Crystal; Symmetry; System; Method; Remark; Result; expt.
Sn2PdAu4Ag; Pmm2; -; PBEsol; -; volume per atom 18.0 A^3/atom; -
MnNa2RbO4; I-4; -; PBEsol; -; formation energy from the elements -1.66 eV atom⁻¹; -
BiInS2; P2/c; -; r2SCAN; -; calculated band gap 0.00 eV; -
CaAgSe2; P4/mmm; -; WC; -; "DOS within ~0.2 eV of EF 0.362 states/eV per atom; average electron speed at the Fermi level 6.275 10⁵ m/s; modulus of rigidity (Hill average) 21.78 GPa; VRH Young's modulus 58.77 GPa; C11 103.4 GPa; C12 70.58 GPa"; -
InCo2Fe; P4/mmm; -; PBEsol; -; formation energy from the elements 0.13 eV atom⁻¹; -
B3NAs2; P3m1; -; HSE06; doubtful; calculated minimum direct band gap 0.272 eV; -
high-pressure clinoenstatite (magnesium metasilicate); -; (100) in-plane biaxial strain of +2%; revTPSS; doubtful; E_onset (α = 10 μm⁻¹) 6.445 eV; -
Bi3Hg4K; P4/mmm; -4.5% biaxial strain parallel to (001), zero out-of-plane strain; PET-OMat-S (machine-learned potential); -; "ΔE vs. the undeformed cell 33.80 meV/atom; ⟨σ∥⟩ (tension positive) -4.038 GPa"; -
SnInMgSb; P4mm; -; SevenNet-l3i5 (machine-learned potential); -; "C11 44.68 GPa; C12 42.00 GPa; C13 41.87 GPa; C33 40.76 GPa; C44 3.51 GPa"; -
Mg3Au4Cr; I4/mmm; -; SevenNet-l3i5 (machine-learned potential); "not the ground state; doubtful: it relaxed to a cell whose proportions differ from the given one's by over 8%"; "modulus of rigidity (Hill average) 15.20 GPa; VRH Young's modulus 42.97 GPa; C11 115.0 GPa; C12 66.17 GPa; C13 77.04 GPa; C33 83.98 GPa"; -
C7H3F2P; P2_1/m; -; rVV10; -; electron effective mass m* 2.46 m0; -
PdAu5Zn4; Cmmm; -; HSE06; -; formation energy from the elements -0.31 eV atom⁻¹; -
SnScBaF; P4/nmm; -; SevenNet-0 (machine-learned potential); doubtful: it relaxed to a cell whose proportions differ from the given one's by over 8%; B0 54 GPa; -
Mg2Cd5STe6; Cm; +2% uniaxial strain along [010]; PET-OMAD-S (machine-learned potential); -; "ΔE vs. the undeformed cell 1.431 meV/atom; uniaxial stress (+ tensile, − compressive) 0.712 GPa"; -
AlGeTe3; P-31m; -; N12-SX; -; calculated minimum direct band gap 1.854 eV; -
CoSr2Ge; R3m; +1% [0001] uniaxial strain; PBEsol+SOC; doubtful; average electron speed at the Fermi level 2.549 10⁵ m/s; -
Si2C3; Imm2; at 1 GPa; r²SCAN+rVV10; -; volume per atom 10.2 A^3/atom; -
Cu4Ag3; I4/mmm; -; BLYP; doubtful: it includes the strain energy of another functional's geometry; formation energy from the elements 0.09 eV atom⁻¹; -
Sn2ZrHfS8; C2/m; (001) in-plane biaxial strain of +2.4%; PBEsol; -; "ΔE vs. the undeformed cell 6.653 meV/atom; ⟨σ∥⟩ (tension positive) 1.962 GPa"; -
Ti2GaC; R3m; -; PET-OMAD-S (machine-learned potential); without LO-TO splitting; ω_max(Γ) 654 1/cm; -
UPd2Si2; I4/mmm; +1.2% biaxial strain in the (001) plane; LDA+SOC; -; "DOS within ~0.4 eV of EF 1.421 states/eV per atom; largest single-site spin moment (m_max) 1.433 μ_B; magnitude of the largest atomic orbital magnetic moment 2.426 μ_B"; unstrained UPd2Si2 (I4/mmm): ordered moment = 1.96 μB (powder, for U, 4.2 K, neutron diffraction)
AlPtCoZr; F-43m; same cell size and shape as TiCoPtAl; r2SCAN; -; "DOS within ~0.2 eV of EF 0.188 states/eV per atom; average electron speed at the Fermi level 4.061 10⁵ m/s; spin polarization near the Fermi level 60.75 %; largest single-site spin moment (m_max) 1.652 μ_B"; -
CrNbP; P-62m; -; HSE06; -; calculated band gap 0.00 eV; -
CrTi3Te6; R-3; -; LDA; doubtful: the run may have ended in a false, metastable or unconverged electronic or spin state; "DOS within ~0.2 eV of EF 0.936 states/eV per atom; largest single-site spin moment (m_max) 0.000 μ_B"; -